PET-MAD, by classical dynamics run on F7HfLu (space group P4_2mc), element: F, temperature: 800, vacancies: 0 (remark: an upper limit) finished: log10 D*(F) at 800 K (value or upper limit, perfect crystal, universal-potential MD) = -5.93 cm²/s, log10 of the F-ion conductivity (or its upper bound) at 800 K in the defect-free crystal from MD with a universal machine-learning potential = -1.15 S/cm
an estimate of Ce³⁺'s light (PBEsol ΔSCF and a learned potential's force constants, scaled to measurement) run on CaSiF6 (space group R-3) finished: estimated photon energy of 5d → 4f emission from trivalent cerium = 4.46 eV
PBE run on surface of H3CO–Si(O)(O)–Si–PH2 dimers at a strain of +0.5% finished: destabilisation due to strain and steric congestion = 0.63 eV per dimer, ionization potential (IP) = 4.27 eV
r2SCAN+rVV10 run on LuPS4 (space group P-1), (01-1) slab finished: surface energy per unit area = 0.2 J/m²
r2SCAN run on trirutile-type Al2O6Te finished: ΔEf = -2.4 eV atom⁻¹
PBEsol run on C-terminated 3C-SiC(111) surface with 2/3 ML H and 1/3 ML CH3 at a strain of −1% finished: grafting reaction energy = 0.296 eV per site
vdW-DF-cx run on Cl6Li2Pd (space group P-31m) finished: atomic volume = 20 A^3/atom
r2SCAN+D4 run on SiNF (space group R-3m) finished: volumetric mass density = 2.95 g/cm³
r2SCAN run on AgKPd2 (space group R-3m) finished: volumetric mass density = 7.39 g/cm³, cohesion energy = 3.03 eV atom⁻¹, Fermi-level density of states = 0.36 per eV per atom
r2SCAN+rVV10 run on B2 LiPd, (110) slab finished: work function Φ = 3.9 eV
r2SCAN run on CuPbTm (space group F-43m), (110) slab (remark: on (110), nearest to Cu) finished: r2SCAN final-state (FS) energy of CH4 split into neighbouring adsorbates = -1.20 eV
r2SCAN+rVV10 run on LaRh (space group Pm-3m) finished: atomic volume = 23 A^3/atom
r2SCAN run on Co2ILu2 (space group P-6m2) finished: ΔEf = -0.5 eV atom⁻¹
r2SCAN run on crystal of MoTe2 grown at anion share 0.6 and a temperature of 800 °C, with niobium doping of 10^20.52 per cm³ (remark: an upper limit) finished: log₁₀ of the charge carried by compensating defects in e per cm³ = 12
r2SCAN run on CsLiY2O4 (space group P63/mmc) finished: volumetric mass density = 5.19 g/cm³, cohesion energy = 5.69 eV atom⁻¹
r2SCAN run on BGa3W2Zr3 (space group P6_3/mcm), (10-10) slab finished: surface energy per unit area = 2.0 J/m²
r2SCAN run on Ba2Cu3Si (space group P6/mmm) finished: magnetic moment per atom = 0.0 Bohr magnetons per atom
PBE run on B2BePt2 (space group I4/mmm), (001) slab finished: surface energy per unit area = 1.4 J/m²
r2SCAN run on NbCu2Si2 (space group I4/mmm) finished: volumetric mass density = 6.78 g/cm³, formation energy with respect to competing phases = 200 meV per atom, cohesion energy = 4.88 eV atom⁻¹, Fermi-level density of states = 0.41 per eV per atom
r2SCAN run on LaCuSe2 (space group P21/c) finished: volumetric mass density = 6.40 g/cm³, formation energy with respect to competing phases = -17 meV per atom, cohesion energy = 4.77 eV atom⁻¹ [measured: density 6.65 g/cm³ (monoclinic, X-ray)]
r2SCAN+rVV10 run on As2Cs3Lu (space group Pccm) finished: ΔEf = -0.9 eV atom⁻¹
r2SCAN run on PbFCl-type ClEuO (space group P4/nmm) (remark: the magnetic order is undecided) finished: magnetic moment per atom = 2.0 Bohr magnetons per atom
r2SCAN run on CoPuSb2 (space group P4/nmm) finished: magnetic moment per atom = 0.0 Bohr magnetons per atom
r2SCAN run on BaGa2O4 (space group P2_1) finished: atomic volume = 16 A^3/atom
HSE06 run on LaNaSe4Si (space group P2_1) finished: calculated energy band gap = 3.0 eV
RPBE run on LiMgPtSb (space group F-43m), compare: mixture finished: GGA-RPBE atomic volume = 17.93 A^3/atom, energy of formation E_f at the RPBE level = -0.583 eV atom⁻¹
vdW-DF-cx run on BaCCl (space group C2/m), (111) slab finished: surface energy per unit area = 0.4 J/m²
DD-r2SCANH with spin-orbit coupling run on Ca2AlTaO6 (space group P21/c) finished: calculated energy band gap = 6.9 eV
RPBE run on Te4Ti4Zr (space group I4/m), (110) slab finished: H adsorption energy (RPBE) = -0.30 eV
r2SCAN run on DyMg3 (space group Fm-3m) finished: atomic volume = 24 A^3/atom [measured: volume 23.99 Å³/atom (diffraction)]
r2SCAN+rVV10 run on KNa3P4Th2 (space group P-3m1) finished: volumetric mass density = 4.42 g/cm³, formation energy with respect to competing phases = 37 meV per atom, cohesion energy = 4.10 eV atom⁻¹
PBE run on Ru2Th (space group Fd-3m), (100) slab, terminated at a different atomic plane finished: surface energy per unit area = 1.9 J/m²